Al5Ni4Co (P4/m, #83) / EAM (force field) / volume: 11 Å³ per atom
SbGaSe2Te (Cm) / PBE+D3(BJ) / density of states within about 0.4 eV of the Fermi level: 0.294 states/eV per atom
(110)-oriented CdSiBi2 surface (I-42d, #122), 11.5 Å thick film / PBE (remark: doubtful: it includes the strain energy of another functional's geometry) / surface energy: 0.3 J/m²
ordered TiGe0.25Si1.75 (C2, #5), neutral germanium on the titanium site (GeTi) (site 1 of 3), 24-site supercell / PBE / density of states within about 0.4 eV of the Fermi level: 0.399 states/eV per atom
ordered Sn0.5Si0.5C (P3m1, #156), neutral tin on the silicon site (SnSi) (site 1 of 2), pure-element reservoirs, 32-atom supercell / RPBE (remark: doubtful: it includes the strain energy of another functional's geometry) / formation energy: 2.3 eV
lonsdaleite (C), (10-10) surface plane, H-terminated 8.7 Å slab / HSEsol / ionization potential: 3.7 eV
(11-20)-oriented ZnCdMgTe3 surface (P3m1, #156), 9.1 Å thick film / WC / electron affinity: 3.6 eV
ordered In0.75Ga0.25Te (I-42m, #121), iron dopant on a gallium site (FeGa), site fraction 1/4 / SevenNet-l3i5 (machine-learned potential) / substitution energy: 1.0 eV
Ti2Na2Sb2O (I4/mmm, #139) / r2SCAN+rVV10 (remark: doubtful: the average over energy may be far from the value at the Fermi level itself, and can even change the other way) / density of states within about 0.4 eV of the Fermi level: 0.441 states/eV per atom
TlBS3 (P2_1/c, #14), silicon dopant on a thallium site (SiTl), dopant: Si, 25% / r²SCAN / lattice constant a: 6.871 Å / lattice constant b: 12.32 Å / lattice constant c: 5.930 Å / mean distance from the doped site to its 12 nearest neighbours: 3.172 Å / change in volume per atom: 1.517 %
ordered NiGe0.25Si0.75 (Pm, #6), cobalt dopant on a nickel site (CoNi) (site 3 of 4), site fraction 1/16 / PBEsol / lattice constant a: 5.172 Å / lattice constant b: 3.339 Å / lattice constant c: 5.610 Å / mean distance from the doped site to its 10 nearest neighbours: 2.462 Å / change in volume per atom: -0.141 %
PbSn3Ge2Si2 (Fmm2, #42) / PET-OMAD-S (machine-learned potential) / volume: 28 Å³ per atom
ordered Sn0.25Si0.5Ge0.25O2 (P-1, #2) / r²SCAN / mean electron effective mass: 0.34 electron masses
(001)-oriented anatase-type ZrO2 surface (I4_1/amd, #141), 10.8 Å thick film / PBE / ionization potential: 5.9 eV
(11-20)-oriented CuCdSe2 surface (R3m, #160), 8.0 Å thick film / PBEsol / density of states within about 0.2 eV of the Fermi level: 0.575 states/eV per atom
MoSeTe (P-3m1, #164), nanosheet, layer count 3 / PBE (remark: doubtful) / ionization potential: 4.2 eV
hexagonal MgCsCl3 (P6_3/mmc, #194), neutral chlorine vacancy (VCl), 30-site supercell / PBE / mean outward shift of the defect site's first shell of neighbours: -0.034 Å / largest shift of a host atom: 0.095 Å
zinc-blende Si0.5Ge0.5 (F-43m, #216), neutral silicon vacancy (VSi), 54-site supercell / r2SCAN+rVV10 (remark: doubtful) / net spin moment of the cell: 0.222 μB / largest spin moment on one atom: 0.014 μB
monoclinic CsH2PO4 (P2_1/m, #11), neutral oxygen interstitial (O_{i}), 32-site supercell / r²SCAN (remark: doubtful: the cell's symmetry or starting geometry may have kept it from a lower structure) / largest spin moment on one atom: 1.506 μB
α-Si3N4, sulfur dopant on a nitrogen site (SN) (site 3 of 4), site fraction 1/16 / HSE06@PBE / calculated widest gap near the Fermi level: 2.840 eV / calculated gap between filled and empty levels: 1.471 eV / net spin moment of the cell: 1 μB / largest spin moment on one atom: 0.187 μB [experiment: undoped Si3N4 (P31c): optical gap 5.6 eV (powder, diffuse reflectance edge)]
(110)-oriented rock-salt PbSe surface, 8.8 Å thick film / PET-OMAD-S (machine-learned potential) / surface energy: 0.3 J/m²
(001)-oriented ordered Hf0.5Zr0.5O2 surface (P2_1, #4), 15.9 Å thick film / PBE / ionization potential: 4.3 eV
(010)-oriented orthorhombic GaLiS2 surface, 7.9 Å thick film / PET-OMAD-S (machine-learned potential) / surface energy: 0.5 J/m²
ordered In0.5Al1.5O3 (R3, #146), neutral aluminum on the indium site (AlIn), pure-element reservoirs, 40-atom supercell / RPBE (remark: doubtful: it includes the strain energy of another functional's geometry) / formation energy: -3.9 eV